Simulation summary

orthorhombic FeF<sub>2</sub> (iron(II) fluoride) [Pbca] / harmonic phonons (r2SCAN+U, with PBEsol+U's Born charges) / lowest q = 0 optical phonon wavenumber at the r2SCAN+U level (negative for an unstable mode) 113 cm⁻¹ / ω<sub>max</sub>(Γ) (r2SCAN+U, no LO-TO splitting) 453 cm⁻¹ / lowest vibrational frequency among modes that double the unit cell (r2SCAN with Hubbard U, negative for an unstable mode) 88 cm⁻¹ / wavenumber of the largest imaginary mode at the r²SCAN+U level (written as negative, 0 if absent) 0 cm⁻¹ / phonon ω<sub>max</sub> (r2SCAN+U) 522 cm⁻¹ / r²SCAN+U mean phonon frequency ⟨ω⟩ 258 cm⁻¹; vs measured: FeF2 (P42/mnm): highest zone-centre phonon = 496 cm⁻¹ (polarized Raman scattering at room temperature)
tetragonal Li<sub>4</sub>WO<sub>5</sub> [I4] / r2SCAN+U, harmonic / lowest q = 0 optical phonon wavenumber at the r2SCAN+U level (negative for an unstable mode) 174 cm⁻¹ / ω<sub>max</sub>(Γ) (r2SCAN+U, no LO-TO splitting) 801 cm⁻¹ / lowest vibrational frequency among modes that double the unit cell (r2SCAN with Hubbard U, negative for an unstable mode) 67 cm⁻¹ / wavenumber of the largest imaginary mode at the r²SCAN+U level (written as negative, 0 if absent) 0 cm⁻¹ / phonon ω<sub>max</sub> (r2SCAN+U) 896 cm⁻¹ / r²SCAN+U mean phonon frequency ⟨ω⟩ 393 cm⁻¹
LiNi3O4 [C2/m] / r2SCAN+U, harmonic / lowest q = 0 optical phonon wavenumber at the r2SCAN+U level (negative for an unstable mode) 162 cm⁻¹ / ω<sub>max</sub>(Γ) (r2SCAN+U, no LO-TO splitting) 579 cm⁻¹ / lowest vibrational frequency among modes that double the unit cell (r2SCAN with Hubbard U, negative for an unstable mode) 110 cm⁻¹ / wavenumber of the largest imaginary mode at the r²SCAN+U level (written as negative, 0 if absent) 0 cm⁻¹ / phonon ω<sub>max</sub> (r2SCAN+U) 614 cm⁻¹ / r²SCAN+U mean phonon frequency ⟨ω⟩ 349 cm⁻¹
monoclinic Li<sub>2</sub>NiCoO<sub>4</sub> [P2/m] / r2SCAN+U, harmonic / lowest q = 0 optical phonon wavenumber at the r2SCAN+U level (negative for an unstable mode) 210 cm⁻¹ / ω<sub>max</sub>(Γ) (r2SCAN+U, no LO-TO splitting) 607 cm⁻¹ / lowest vibrational frequency among modes that double the unit cell (r2SCAN with Hubbard U, negative for an unstable mode) -111 cm⁻¹ / wavenumber of the largest imaginary mode at the r²SCAN+U level (written as negative, 0 if absent) -111 cm⁻¹ / phonon ω<sub>max</sub> (r2SCAN+U) 659 cm⁻¹
layered LiCoO2 [R-3m] / r2SCAN+U, harmonic / lowest q = 0 optical phonon wavenumber at the r2SCAN+U level (negative for an unstable mode) 248 cm⁻¹ / ω<sub>max</sub>(Γ) (r2SCAN+U, no LO-TO splitting) 616 cm⁻¹ / lowest vibrational frequency among modes that double the unit cell (r2SCAN with Hubbard U, negative for an unstable mode) 88 cm⁻¹ / wavenumber of the largest imaginary mode at the r²SCAN+U level (written as negative, 0 if absent) 0 cm⁻¹ / phonon ω<sub>max</sub> (r2SCAN+U) 712 cm⁻¹ / r²SCAN+U mean phonon frequency ⟨ω⟩ 434 cm⁻¹; vs measured: highest zone-centre phonon = 595 cm⁻¹ (rhombohedral layered, Raman spectroscopy)
ilmenite-type NiMnO<sub>3</sub> / harmonic phonons (r2SCAN+U, with PBEsol+U's Born charges) / lowest q = 0 optical phonon wavenumber at the r2SCAN+U level (negative for an unstable mode) 196 cm⁻¹ / ω<sub>max</sub>(Γ) (r2SCAN+U, no LO-TO splitting) 677 cm⁻¹ / lowest vibrational frequency among modes that double the unit cell (r2SCAN with Hubbard U, negative for an unstable mode) 131 cm⁻¹ / wavenumber of the largest imaginary mode at the r²SCAN+U level (written as negative, 0 if absent) 0 cm⁻¹ / phonon ω<sub>max</sub> (r2SCAN+U) 711 cm⁻¹ / r²SCAN+U mean phonon frequency ⟨ω⟩ 412 cm⁻¹
cubic Na<sub>2</sub>LiCrF<sub>6</sub> [Fm-3m] / harmonic phonons (r2SCAN+U, with PBE+U's Born charges) / lowest q = 0 optical phonon wavenumber at the r2SCAN+U level (negative for an unstable mode) -128 cm⁻¹ / ω<sub>max</sub>(Γ) (r2SCAN+U, no LO-TO splitting) 603 cm⁻¹ / lowest vibrational frequency among modes that double the unit cell (r2SCAN with Hubbard U, negative for an unstable mode) -127 cm⁻¹ / wavenumber of the largest imaginary mode at the r²SCAN+U level (written as negative, 0 if absent) -128 cm⁻¹ / phonon ω<sub>max</sub> (r2SCAN+U) 663 cm⁻¹
triclinic Li<sub>3</sub>WO<sub>4</sub> [P-1] / r2SCAN+U, harmonic / lowest q = 0 optical phonon wavenumber at the r2SCAN+U level (negative for an unstable mode) 123 cm⁻¹ / ω<sub>max</sub>(Γ) (r2SCAN+U, no LO-TO splitting) 813 cm⁻¹ / lowest vibrational frequency among modes that double the unit cell (r2SCAN with Hubbard U, negative for an unstable mode) 57 cm⁻¹ / wavenumber of the largest imaginary mode at the r²SCAN+U level (written as negative, 0 if absent) 0 cm⁻¹ / phonon ω<sub>max</sub> (r2SCAN+U) 847 cm⁻¹ / r²SCAN+U mean phonon frequency ⟨ω⟩ 387 cm⁻¹